Calculated properties

Q: What does Tersoff (force field) give for SiGe [No. 44] ((001) plane strained biaxially by +2%, remaining dimensions unchanged)?
A: The lowest optical-branch frequency at the BZ center (negative for an imaginary mode) is 114.7 cm^-1.

Task: estimate the DFT-PBE result for strontium ruthenium niobium oxide (Sr2RuNbO6) [No. 123].
Answer: net spin moment 0.11 Bohr magnetons per atom

Task: estimate the CHGNet 0.3.0 (machine-learned potential) result for rhenium molybdenum oxide (ReMoO6) [No. 123].
Answer: mean atomic volume 14.0 Å3/atom

Task: estimate the DFT (LDA) result for SnGeO2 [P4/nmm] (-3% biaxial strain in the (001) plane).
Answer: E(ε) − E(0) 21.51 meV atom⁻¹ and mean in-plane stress σ_∥ (positive = tensile) -8.144 GPa

Task: estimate the PBEsol+D3 result for wurtzite H4NF.
Answer: theoretical smallest direct gap 6.610 eV

Task: estimate the DFT-PBE result for PtCu2Al intermetallic [No. 166].
Answer: electronic density of states near the Fermi level (within about 0.2 eV) 0.288 states/eV per atom

Task: estimate the DFT-PBEsol result for copper indium selenide (CuIn5Se8) [No. 111] (ε_biax = -2% in the (001) plane).
Answer: lattice parameter a 5.637 Å, length of lattice vector c 11.67 Å, density 5.684 g/cc, ⟨d_NN⟩ 2.522 Å, minimum distance from Cu to its nearest neighbors 2.413 Å and longest Cu–X distance (X = first-shell neighbor) 2.413 Å

In experiments on HfN (Fm-3m), the volume is 11.53 Å³/atom (diffraction).
Task: estimate the LAK result for rocksalt HfN.
Answer: mean atomic volume 11.7 Å3/atom